{"compound": "AlMo3O8", "space_group": "P-1", "method": "r2SCAN", "theoretical band gap Eg [eV]": 0.00}
{"compound": "Ti2MnNi3Sb3", "space_group": "Imm2", "method": "r2SCAN", "formation energy [eV per atom]": -0.55}
{"compound": "Cs2GaO2", "space_group": "Ibam", "system": "wavelength: 555, thickness: 200", "method": "r²SCAN, for the best-conducting or the mean polarisation", "energy ħω_pl of the lowest plasma resonance (highest-conductivity or mean polarisation) [eV]": 1.56, "interband onset energy (interband ε₂ = 1, best-conducting or average polarisation) [eV]": 6.25}
{"compound": "Rb2Mo2O7", "space_group": "P-3m1", "system": "(11-20) surface", "method": "r2SCAN", "remark": "perhaps lowered by a distortion", "specific surface energy [J/m2]": 0.17}
{"compound": "Mn2Fe2AsS", "space_group": "Cmcm", "method": "r2SCAN", "remark": "the magnetic order is undecided", "total magnetic moment per atom [μB per atom]": 1.06}
{"compound": "CaNb2O4", "space_group": "Pbcm", "method": "r²SCAN+rVV10", "theoretical EP at the smallest direct gap [eV]": 1.47}
{"compound": "Ca7Sn2Bi2", "space_group": "R-3m", "system": "temperature: 900, bands: hse06, doping: 19", "method": "Boltzmann transport at a constant relaxation time (r²SCAN's bands fitted to HSE06's, with spin-orbit coupling)", "thermopower at 900 K for 10¹⁹ cm⁻³ hole doping within the constant scattering time approximation [uV/K]": 461, "m*_cond (10¹⁹ holes/cm³, 900 K) [m_e]": 2.54, "Fermi surface complexity factor at a hole concentration of 10¹⁹ cm⁻³ and 900 K": 0.5, "maximum p-type power factor at 900 K (τ = 10 fs) [μW/(cm K²)]": 14.0, "doping-optimized p-type power factor along the most favorable axis at 900 K for a 10 fs scattering time [μW/(cm K²)]": 19.0, "thermoelectric power factor (PF) anisotropy ratio, best/worst axis, with hole doping optimised for the best axis (T = 900 K)": 4.0}
{"compound": "CuAuBe2", "space_group": "Fm-3m", "method": "r2SCAN", "formation energy [eV per atom]": -0.13}
{"compound": "NbS4", "space_group": "P-1", "system": "no spin", "method": "vdW-DF3-opt2", "formation energy [eV per atom]": -0.70}
{"compound": "MgNiO2", "space_group": "P4/mmm", "system": "temperature: 300, grain: 20", "method": "Boltzmann equation in PET-OMat, on a structure that the potential relaxed and DFT didn't", "remark": "without scattering by spins", "mean LTC at 300 K (phonon Boltzmann equation, machine-learned force field) [W/m-K]": 32.74, "lattice contribution to the thermal conductivity at 300 K, maximum over all directions (Boltzmann transport, machine-learnt potential) [W/m-K]": 33.97, "smallest eigenvalue of κ_lat (ML potential, phonon BTE, T = 300 K) [W/m-K]": 30.26, "ratio of maximum to minimum directional lattice thermal conductivity at 300 K from the Boltzmann transport equation with a machine learning interatomic potential": 1.12, "average lattice thermal conductivity without isotope scattering at 300 K from the Boltzmann transport equation with a machine-learned interatomic potential [W/m-K]": 33.98, "κL along a at 300 K (MLIP, BTE) [W/m-K]": 33.97}
{"compound": "Mg2InO2(BO3)", "space_group": "P2/m", "method": "PBEsol", "total magnetic moment per atom [μB per atom]": 0.00}
{"compound": "Be2AlPN4", "space_group": "I-42m", "system": "temperature: 300, mass of: Be, mass: 28.0", "method": "Boltzmann equation in the hybrid HSE06, with Be's mass set to 28", "average κL at 300 K (HSE06 BTE, one element's mass modified) [W/m-K]": 78.89, "κL along the highest-κL direction with one element's mass modified (BTE, HSE06, 300 K) [W/m-K]": 82.86, "HSE06 Boltzmann-transport lattice thermal conductivity κl along the poorest-conducting direction at 300 K after mass substitution on one element [W/m-K]": 70.94, "ratio of maximum to minimum directional lattice thermal conductivity at 300 K from the Boltzmann transport equation with HSE06 and a modified atomic mass for one element": 1.17, "average κL without isotope scattering at 300 K (HSE06 BTE, one element's mass modified) [W/m-K]": 78.91, "mean frequency-normalised phonon broadening at 300 K from HSE06 Boltzmann transport with one element's atomic mass artificially changed [%]": 0.38}
{"compound": "nitrosyl fluoride", "space_group": "Pnma", "method": "BSE on r²SCAN", "linear dichroism in O K-edge XAS [Mb]": 13.94, "BSE core-exciton binding energy of the first O K-edge peak [eV]": 6.4}
{"compound": "Mg2Ti2WN5", "space_group": "P63/mmc", "method": "r2SCAN", "principal plasma energy ratio ħω_p,mid/ħω_p,max": 1, "fraction of incident solar radiation absorbed by a flat surface [%]": 65, "visible light transmission (VLT) at 10 nm film thickness [%]": 58, "−Re(ε)/Im(ε) at a wavelength of 633 nm": 0.00, "reflectance (633 nm) [%]": 29, "polarization contrast in reflectance at 633 nm [points]": 1}
{"compound": "cubic barium difluoride", "method": "r²SCAN, at 300 K with vibrations", "r2SCAN volume at 300 K including vibrational effects [A^3/atom]": 20.18, "measured": "volume 19.86 Å³/atom (diffraction)"}
{"compound": "LiMgGeSi2N5", "space_group": "P21", "system": "(10-1) surface", "method": "r2SCAN", "specific surface energy [J/m2]": 1.43}